| Crystal | Symmetry | expt. | Theory | V/N [A^3/atom] |
|---|---|---|---|---|
| Mg2HfIr2Ag | P4/mmm | - | r2SCAN | 16.7 |
| Be3MgO4 | No. 215 | - | r2SCAN | 8.0 |
| SiS2 | Pna21 | SiS2 (I-42d): volume 21.34 Å³/atom (diffraction) | r2SCAN | 22.1 |
| Ba3Al2C3 | P-62m | - | vdW-DF3-opt2 | 20.7 |
| B6Be12Si | No. 1 | - | r2SCAN | 7.8 |
| AlLaO5Sr2 | No. 14 | - | HSE06 | 14.7 |
| Ga4Sb3Se4 | No. 149 | - | r2SCAN+rVV10 | 29.4 |
| AlFe3Sc2 | No. 166 | - | revTPSS | 14.4 |
| ordered Sn0.5Si0.5O2 | No. 141 | - | r2SCAN | 10.6 |
| C2PV3 | No. 194 | - | r2SCAN | 10.3 |
| F4H7Mg6NO10 | No. 4 | - | r2SCAN+rVV10 | 9.5 |
| Al3Ni4Si5 | No. 215 | - | r2SCAN | 13.4 |
| HfKN3ORbTa | No. 61 | - | r2SCAN | 19.2 |
| Fe17Ga8Ta7 | No. 107 | - | r2SCAN | 13.2 |
| ZnSb2O6 | P42/mnm | volume 11.19 Å³/atom (diffraction) | r2SCAN | 11.3 |
| O26Sn7Ti6 | No. 4 | - | r2SCAN | 11.3 |